SnIn₂S₂Te₂ (#119), cell parameters taken from SnBi₂S₂Te₂ by PBE → average distance from each atom to its closest neighbor 2.841 Å, avg. NN distance at the In site (6 neighbors) 2.994 Å
wurtzite ZnTe (#186), ε_biax = +1.6% in the (0001) plane by HSE06 → computed smallest direct gap 1.697 eV; vs measured: ZnTe (P63mc): band gap = 2.3 eV (nanostructure, micro-photoluminescence of single nanowires at room temperature)
Cd4S3Te (Cm), at 4 GPa by PBE → electron band mass 0.11 mₑ
Li₃Cu₂SbO₆ (#12) by LDA (remark: doubtful) → electronic density of states near the Fermi level (within about 0.4 eV) 0.419 states/eV per atom
Ta₂Nb₂ZrMoN₆ (#174) by PBEsol → atomic volume 11.3 Å³/atom
AgSb₂Au (#65) by LDA → distance from gold to the furthest atom in its first coordination sphere 3.215 Å
TiSiO4 (Cmmm) by GW (G0W0@PBE) → computed energy gap 2.71 eV
Th₂N₂Te (#139) by mBJ (remark: doubtful) → electron band mass 0.75 mₑ
W4SSe7 (P3m1), -2% biaxial strain in the (0001) plane by PBE+D3(BJ) → total energy per atom referenced to zero strain 13.17 meV/atom, avg. in-plane stress (+ = tension) -5.351 GPa
PbSnTe₂ (#123), ε = +2.4% along [001], all other strain components zero by r2SCAN → total energy per atom referenced to zero strain 6.349 meV/atom, axial stress under uniaxial loading (tensile positive) 2.427 GPa
NaH (#225) by PBE+D3(BJ) → electron band mass 0.47 mₑ
Al₃As₂Sb (#156), ε_biax = +0.5% in the (0001) plane by SevenNet-0+D3(BJ) (machine-learned potential) → lowest Γ-point phonon frequency excluding acoustic modes (imaginary reported as negative) 27.56 cm^-1
CdO (#186) by r2SCAN → C44 14.81 GPa, Poisson's ratio (Hill) 0.430, polycrystalline longitudinal sound velocity 4.443 km s⁻¹, polycrystalline transverse sound velocity 1.559 km s⁻¹, Debye temperature from elastic constants 208.0 K; vs measured: CdO (Fm-3m): Debye temperature = 450 K
Ni₃VCrSb₄ (#194) by PBE → unit-cell edge length a 8.363 Å, c-axis lattice parameter 5.189 Å
Cu₃Al (#47) by WC (remark: doubtful: it includes the strain energy of another functional's geometry) → formation energy per atom -0.15 eV/atom; vs measured: Cu3Al (phase not stated): formation enthalpy = -0.182 eV/atom (298 K)
MnFeCoPd (#38), +3% equibiaxial strain in (001), other strain components zero by PBE → net magnetic moment μ 2.22 Bohr magnetons per atom